{"formula": "ordered In0.5Ga0.5P", "sg": "P3m1, no. 156", "xc": "DFT-PBEsol", "elastic modulus C33 [GPa]": 159.6, "elastic modulus C44 [GPa]": 32.44, "Poisson's ratio ν_H in the Hill approximation": 0.273, "empirical Vickers hardness estimate [GPa]": 5.932, "polycrystalline longitudinal sound velocity [km/s]": 5.278, "transverse acoustic velocity v_T in polycrystalline form [km/s]": 2.949}
{"formula": "ZrSiO", "sg": "P4/nmm, no. 129", "xc": "DFT-PBEsol", "elastic modulus C33 [GPa]": 431.5, "elastic modulus C44 [GPa]": 103.0, "Poisson's ratio ν_H in the Hill approximation": 0.233, "polycrystalline longitudinal sound velocity [km/s]": 7.772, "transverse acoustic velocity v_T in polycrystalline form [km/s]": 4.584, "θ_D^el [K]": 642.9}
{"formula": "LaBr3 (lanthanum(III) bromide)", "sg": "P63/m, no. 176", "case": "using the LaCl3 cell parameters", "xc": "DFT-PBEsol", "elastic modulus C33 [GPa]": 103.0, "elastic modulus C44 [GPa]": 45.38, "Poisson's ratio ν_H in the Hill approximation": 0.338, "polycrystalline longitudinal sound velocity [km/s]": 4.003, "transverse acoustic velocity v_T in polycrystalline form [km/s]": 1.979, "θ_D^el [K]": 224.0}
{"formula": "LiBSnO4", "sg": "I-4", "xc": "DFT-PBEsol", "elastic modulus C33 [GPa]": 102.0, "elastic modulus C44 [GPa]": 47.20, "Poisson's ratio ν_H in the Hill approximation": 0.287, "polycrystalline longitudinal sound velocity [km/s]": 5.635, "transverse acoustic velocity v_T in polycrystalline form [km/s]": 3.081, "θ_D^el [K]": 458.1}
{"formula": "ordered In0.5Ga0.5N", "sg": "R3m, no. 160", "xc": "DFT-PBEsol", "elastic modulus C33 [GPa]": 318.7, "elastic modulus C44 [GPa]": 59.43, "Poisson's ratio ν_H in the Hill approximation": 0.302, "empirical Vickers hardness estimate [GPa]": 10.62, "polycrystalline longitudinal sound velocity [km/s]": 6.132, "transverse acoustic velocity v_T in polycrystalline form [km/s]": 3.268}
{"formula": "calcite-type gallium borate", "xc": "DFT-PBEsol", "elastic modulus C33 [GPa]": 272.0, "elastic modulus C44 [GPa]": 85.91, "Poisson's ratio ν_H in the Hill approximation": 0.275, "polycrystalline longitudinal sound velocity [km/s]": 8.349, "transverse acoustic velocity v_T in polycrystalline form [km/s]": 4.652, "θ_D^el [K]": 752.1}
{"formula": "intermetallic Mg3Be", "sg": "P63/mmc, no. 194", "xc": "DFT-PBEsol", "elastic modulus C33 [GPa]": 98.82, "elastic modulus C44 [GPa]": 23.39, "highest Γ-point phonon frequency of the simulation cell [cm^-1]": 321.9, "Poisson's ratio ν_H in the Hill approximation": 0.276, "polycrystalline longitudinal sound velocity [km/s]": 6.663, "transverse acoustic velocity v_T in polycrystalline form [km/s]": 3.705}
{"formula": "ZrW3Al2C2 (zirconium tungsten aluminum carbide)", "sg": "P3m1, no. 156", "xc": "DFT (r2SCAN)", "elastic modulus C33 [GPa]": 331.8, "elastic modulus C44 [GPa]": 152.7, "Poisson's ratio ν_H in the Hill approximation": 0.247, "polycrystalline longitudinal sound velocity [km/s]": 5.814, "transverse acoustic velocity v_T in polycrystalline form [km/s]": 3.368, "θ_D^el [K]": 461.5}
{"formula": "LaAg3B2 (lanthanum silver boride)", "sg": "P6/mmm, no. 191", "xc": "DFT-PBEsol", "elastic modulus C33 [GPa]": 173.1, "elastic modulus C44 [GPa]": 76.86, "direction-averaged ω_p [eV]": 5.486, "Drude ħω_p (ab-plane component) [eV]": 5.081, "c-axis Drude plasma frequency [eV]": 6.217, "(ρλ)_avg over directions [10⁻¹⁶ Ω m²]": 10.61}
{"formula": "KLaO2 (potassium lanthanum oxide)", "sg": "R-3m, no. 166", "xc": "DFT-PBEsol", "elastic modulus C33 [GPa]": 94.86, "elastic modulus C44 [GPa]": 24.80, "Poisson's ratio ν_H in the Hill approximation": 0.274, "polycrystalline longitudinal sound velocity [km/s]": 5.055, "transverse acoustic velocity v_T in polycrystalline form [km/s]": 2.822, "θ_D^el [K]": 355.6}
{"formula": "CaAl2Si2-type BaMg2As2", "sg": "P-3m1, no. 164", "xc": "DFT-PBEsol", "elastic modulus C33 [GPa]": 91.54, "elastic modulus C44 [GPa]": 40.63, "Poisson's ratio ν_H in the Hill approximation": 0.212, "polycrystalline longitudinal sound velocity [km/s]": 4.763, "transverse acoustic velocity v_T in polycrystalline form [km/s]": 2.880, "θ_D^el [K]": 318.2}
{"formula": "ordered In0.5Al0.5N", "sg": "P3m1, no. 156", "xc": "DFT-PBEsol", "elastic modulus C33 [GPa]": 332.8, "elastic modulus C44 [GPa]": 62.08, "Poisson's ratio ν_H in the Hill approximation": 0.297, "empirical Vickers hardness estimate [GPa]": 11.44, "polycrystalline longitudinal sound velocity [km/s]": 6.938, "transverse acoustic velocity v_T in polycrystalline form [km/s]": 3.725}
{"formula": "Ti2InGe (titanium indium germanide)", "sg": "P63/mmc, no. 194", "xc": "DFT-PBEsol", "elastic modulus C33 [GPa]": 150.4, "elastic modulus C44 [GPa]": 81.27, "Poisson's ratio ν_H in the Hill approximation": 0.289, "polycrystalline longitudinal sound velocity [km/s]": 5.025, "transverse acoustic velocity v_T in polycrystalline form [km/s]": 2.738, "θ_D^el [K]": 341.7}
{"formula": "MgZnO2", "sg": "P3m1", "case": "-1.5% biaxial strain in the (0001) plane", "xc": "DFT-PBEsol", "elastic modulus C33 [GPa]": 204.0, "elastic modulus C44 [GPa]": 37.55, "E(ε) − E(0) [meV/atom]": 3.827, "half-trace of the in-plane stress tensor (compression negative) [GPa]": -3.104, "Poisson's ratio ν_H in the Hill approximation": 0.365, "polycrystalline longitudinal sound velocity [km/s]": 6.748}
{"formula": "K2NiF4-type barium orthostannate", "xc": "DFT-PBEsol", "elastic modulus C33 [GPa]": 204.6, "elastic modulus C44 [GPa]": 42.77, "Poisson's ratio ν_H in the Hill approximation": 0.287, "polycrystalline longitudinal sound velocity [km/s]": 5.225, "transverse acoustic velocity v_T in polycrystalline form [km/s]": 2.856, "θ_D^el [K]": 374.6}
{"formula": "ordered Mg0.5Zn0.5S0.5Se0.5", "sg": "P3m1, no. 156", "xc": "DFT-PBEsol", "elastic modulus C33 [GPa]": 110.2, "elastic modulus C44 [GPa]": 16.95, "Poisson's ratio ν_H in the Hill approximation": 0.342, "polycrystalline longitudinal sound velocity [km/s]": 4.865, "transverse acoustic velocity v_T in polycrystalline form [km/s]": 2.383, "θ_D^el [K]": 282.6}
{"formula": "TaWMoAs3 (tantalum tungsten molybdenum arsenide)", "sg": "P3m1, no. 156", "xc": "DFT-PBEsol", "elastic modulus C33 [GPa]": 397.8, "elastic modulus C44 [GPa]": 177.2, "direction-averaged ω_p [eV]": 4.279, "Drude ħω_p (ab-plane component) [eV]": 3.940, "c-axis Drude plasma frequency [eV]": 4.888, "(ρλ)_avg over directions [10⁻¹⁶ Ω m²]": 13.15}
{"formula": "TlLuS2 (thallium lutetium sulfide)", "sg": "R-3m, no. 166", "xc": "DFT-PBEsol", "elastic modulus C33 [GPa]": 99.91, "elastic modulus C44 [GPa]": 32.40, "Poisson's ratio ν_H in the Hill approximation": 0.255, "polycrystalline longitudinal sound velocity [km/s]": 3.530, "transverse acoustic velocity v_T in polycrystalline form [km/s]": 2.024, "θ_D^el [K]": 232.0}
{"formula": "BeCl2 (beryllium chloride)", "sg": "P3121, no. 152", "xc": "DFT-PBEsol", "elastic modulus C33 [GPa]": 67.27, "elastic modulus C44 [GPa]": 19.20, "polycrystalline longitudinal sound velocity [km/s]": 4.358, "transverse acoustic velocity v_T in polycrystalline form [km/s]": 2.577, "θ_D^el [K]": 310.6}
{"formula": "Cd2ZnSe3 (cadmium zinc selenide)", "sg": "I-4m2, no. 119", "xc": "DFT-PBEsol", "elastic modulus C33 [GPa]": 72.82, "elastic modulus C44 [GPa]": 25.57, "Poisson's ratio ν_H in the Hill approximation": 0.351, "polycrystalline longitudinal sound velocity [km/s]": 3.806, "transverse acoustic velocity v_T in polycrystalline form [km/s]": 1.822, "θ_D^el [K]": 205.4}
{"formula": "ordered Nb0.75Ta0.25N", "sg": "P-6m2, no. 187", "xc": "DFT-PBEsol", "elastic modulus C33 [GPa]": 661.5, "elastic modulus C44 [GPa]": 216.2, "Poisson's ratio ν_H in the Hill approximation": 0.244, "polycrystalline longitudinal sound velocity [km/s]": 7.858, "transverse acoustic velocity v_T in polycrystalline form [km/s]": 4.574, "θ_D^el [K]": 691.3}
{"formula": "GaBPSb", "sg": "P3m1, no. 156", "case": "+4.5% (0001) biaxial strain", "xc": "DFT-PBEsol", "elastic modulus C33 [GPa]": 204.9, "elastic modulus C44 [GPa]": 45.15, "E(ε) − E(0) [meV/atom]": 48.65, "Poisson's ratio ν_H in the Hill approximation": 0.150, "polycrystalline longitudinal sound velocity [km/s]": 5.447, "transverse acoustic velocity v_T in polycrystalline form [km/s]": 3.494}
{"formula": "2H-zinc sulphide", "case": "+0.75% (0001) biaxial strain", "xc": "DFT-PBEsol", "elastic modulus C33 [GPa]": 145.4, "elastic modulus C44 [GPa]": 28.63, "E(ε) − E(0) [meV/atom]": 0.642, "half-trace of the in-plane stress tensor (compression negative) [GPa]": 1.177, "Poisson's ratio ν_H in the Hill approximation": 0.305, "polycrystalline longitudinal sound velocity [km/s]": 5.373, "observed": "unstrained ZnS (P63mc): C33 140 GPa (single crystal, ultrasonic), C44 28.6 GPa, Poisson's ratio 0.31 (single crystal); unstrained ZnS (sphalerite, F-43m): longitudinal speed of sound 5.38 km/s (isotropic polycrystal average)"}
{"formula": "BaAlGeH", "sg": "P3m1, no. 156", "case": "-1% (0001) biaxial strain", "xc": "DFT-PBEsol", "elastic modulus C33 [GPa]": 66.57, "elastic modulus C44 [GPa]": 43.88, "E(ε) − E(0) [meV/atom]": 1.915, "half-trace of the in-plane stress tensor (compression negative) [GPa]": -1.416, "Poisson's ratio ν_H in the Hill approximation": 0.201, "polycrystalline longitudinal sound velocity [km/s]": 4.746}